Experimentally, Ti3Au (Pm-3n) has a volume of 16.54 Å³/atom (diffraction). According to r2SCAN-L, A15 Ti<sub>3</sub>Au has a volume of 16.6 Å³ per atom.